Within r²SCAN+rVV10, AlIn₄CuSe₈ [P-42m, #111] is found to have a G-modulus of 19.2 GPa, a modulus of elasticity of 49.4 GPa, a Poisson's ratio (μ) of 0.28, a volumetric mass density of 5.22 g/cm³, a bulk modulus B of 38.0 GPa and an AU of 1.0. Within DFT (r2SCAN), GaNi₃Ti₄ [R-3m, #166] is found to have a G-modulus of 35.5 GPa, a modulus of elasticity of 98.9 GPa, a Poisson's ratio (μ) of 0.39, a volumetric mass density of 6.49 g/cm³, a bulk modulus B of 154 GPa and an AU of 0.69. Ba2Pt6AlSi [R-3m] was studied in DFT (r2SCAN), where its G-modulus equals 29.0 GPa, its modulus of elasticity equals 80.3 GPa, its Poisson's ratio (μ) equals 0.39, its volumetric mass density equals 11.7 g/cm³, its bulk modulus B equals 116 GPa and its AU equals 1.5. Within DFT (r2SCAN), Ir₂DySi₂ [I4/mmm, #139] is found to have a G-modulus of 116 GPa, a modulus of elasticity of 289 GPa, a Poisson's ratio (μ) of 0.25, a volumetric mass density of 12.3 g/cm³, a bulk modulus B of 190 GPa and an AU of 0.15. Within DFT (r2SCAN), dicalcium diborate [P2₁/c, #14] is found to have a G-modulus of 40.8 GPa, a modulus of elasticity of 107 GPa, a Poisson's ratio (μ) of 0.31, a volumetric mass density of 2.83 g/cm³, a bulk modulus B of 85.6 GPa and an AU of 1.2. Experiment gives Ca2B2O5 (P21/c) a density of 2.85 g/cm³. Within DFT (r2SCAN), ZnZr₃Hf₂ [P4/mmm, #123] is found to have a G-modulus of 41.7 GPa, a modulus of elasticity of 110 GPa, a Poisson's ratio (μ) of 0.32, a volumetric mass density of 8.95 g/cm³, a bulk modulus B of 99.5 GPa and an AU of 1.6. ZnZr₂Sc₃ [P4/mmm, #123] was studied in DFT (r2SCAN), where its G-modulus equals 40.4 GPa, its modulus of elasticity equals 102 GPa, its Poisson's ratio (μ) equals 0.26, its volumetric mass density equals 4.81 g/cm³, its bulk modulus B equals 71.7 GPa and its AU equals 0.45. Na2ZnAlF7 [Imma] was studied in DFT (r2SCAN), where its G-modulus equals 37.8 GPa, its modulus of elasticity equals 96.3 GPa, its Poisson's ratio (μ) equals 0.27, its volumetric mass density equals 3.44 g/cm³, its bulk modulus B equals 70.3 GPa and its AU equals 0.16. Within DFT (r2SCAN), Mg8CuZn4 [I4/m] is found to have a G-modulus of 20.8 GPa, a modulus of elasticity of 54.6 GPa, a Poisson's ratio (μ) of 0.32, a volumetric mass density of 3.55 g/cm³, a bulk modulus B of 49.2 GPa and an AU of 1.4. ordered W₀.₂₅Mo₀.₇₅Se₂ [P-6m2, #187] was studied in r²SCAN+rVV10, where its G-modulus equals 35.5 GPa, its modulus of elasticity equals 86.4 GPa, its Poisson's ratio (μ) equals 0.22, its volumetric mass density equals 7.39 g/cm³, its bulk modulus B equals 38.5 GPa and its AU equals 4.1. U₃CaK₄O₁₂ [Im-3m, #229] was studied in DFT (r2SCAN), where its G-modulus equals 55.2 GPa, its modulus of elasticity equals 141 GPa, its Poisson's ratio (μ) equals 0.28, its volumetric mass density equals 5.75 g/cm³, its bulk modulus B equals 106 GPa and its AU equals 0.76. Within DFT (r2SCAN), LiTbSe2 [R-3m] is found to have a G-modulus of 26.6 GPa, a modulus of elasticity of 66.5 GPa, a Poisson's ratio (μ) of 0.25, a volumetric mass density of 5.76 g/cm³, a bulk modulus B of 43.3 GPa and an AU of 0.63. Rh₄Mg₈B [Fd-3m, #227] was studied in DFT (r2SCAN), where its G-modulus equals 30.7 GPa, its modulus of elasticity equals 81.9 GPa, its Poisson's ratio (μ) equals 0.33, its volumetric mass density equals 4.57 g/cm³, its bulk modulus B equals 82.6 GPa and its AU equals 0.01. Within r²SCAN+rVV10, AlIn₂Sb₃ [I-4m2, #119] is found to have a G-modulus of 25.2 GPa, a modulus of elasticity of 64.7 GPa, a Poisson's ratio (μ) of 0.28, a volumetric mass density of 5.26 g/cm³, a bulk modulus B of 49.7 GPa and an AU of 0.53. Within r²SCAN+U, NaMnCrF6 [P321] is found to have a G-modulus of 22.3 GPa, a modulus of elasticity of 59.3 GPa, a Poisson's ratio (μ) of 0.33, a volumetric mass density of 3.49 g/cm³, a bulk modulus B of 57.0 GPa and an AU of 0.46. Experimentally, it has a density of 3.52 g/cm³ (single crystal). zabuyelite (Li2CO3) [C2/c] was studied in DFT (r2SCAN), where its G-modulus equals 27.1 GPa, its modulus of elasticity equals 70.6 GPa, its Poisson's ratio (μ) equals 0.30, its volumetric mass density equals 2.12 g/cm³, its bulk modulus B equals 50.3 GPa and its AU equals 4.2. In experiments on it, the density is 2.11 g/cm³ (monoclinic, 298 K) and the bulk modulus is 31.5 GPa (powder, high-pressure neutron diffraction). Within DFT (r2SCAN), ordered Zr₀.₅Ti₀.₅Au₃ [C2/m, #12] is found to have a G-modulus of 39.1 GPa, a modulus of elasticity of 108 GPa, a Poisson's ratio (μ) of 0.38, a volumetric mass density of 15.5 g/cm³, a bulk modulus B of 157 GPa and an AU of 2.0. Cs(C2HO4)(C2H2O4)·2H2O [P-1] was studied in r²SCAN+rVV10, where its G-modulus equals 9.7 GPa, its modulus of elasticity equals 25.4 GPa, its Poisson's ratio (μ) equals 0.31, its volumetric mass density equals 2.52 g/cm³, its bulk modulus B equals 19.3 GPa and its AU equals 2.3. anti-K2NiF4-type Ca₄Sb₂O was studied in r²SCAN+rVV10, where its G-modulus equals 38.0 GPa, its modulus of elasticity equals 92.8 GPa, its Poisson's ratio (μ) equals 0.22, its volumetric mass density equals 3.95 g/cm³, its bulk modulus B equals 55.3 GPa and its AU equals 0.14. IrNaCs₃O₆ [R-3c, #167] was studied in DFT (r2SCAN), where its G-modulus equals 17.1 GPa, its modulus of elasticity equals 44.5 GPa, its Poisson's ratio (μ) equals 0.30, its volumetric mass density equals 5.47 g/cm³, its bulk modulus B equals 37.6 GPa and its AU equals 0.46. Within DFT (r2SCAN), Ru₂EuP₂ [I4/mmm, #139] is found to have a G-modulus of 60.5 GPa, a modulus of elasticity of 148 GPa, a Poisson's ratio (μ) of 0.23, a volumetric mass density of 7.92 g/cm³, a bulk modulus B of 67.3 GPa and an AU of 2.8. RhNi₆Co₂ [C2/m, #12] was studied in DFT (r2SCAN), where its G-modulus equals 95.0 GPa, its modulus of elasticity equals 249 GPa, its Poisson's ratio (μ) equals 0.31, its volumetric mass density equals 9.58 g/cm³, its bulk modulus B equals 221 GPa and its AU equals 1.9. Within DFT (r2SCAN), Ag₂BaS₂ [P-3m1, #164] is found to have a G-modulus of 19.3 GPa, a modulus of elasticity of 51.9 GPa, a Poisson's ratio (μ) of 0.34, a volumetric mass density of 5.75 g/cm³, a bulk modulus B of 55.5 GPa and an AU of 0.86. ordered TiGe₀.₅Si₀.₅ [Amm2, #38] was studied in DFT (r2SCAN), where its G-modulus equals 86.6 GPa, its modulus of elasticity equals 217 GPa, its Poisson's ratio (μ) equals 0.25, its volumetric mass density equals 5.32 g/cm³, its bulk modulus B equals 144 GPa and its AU equals 0.85.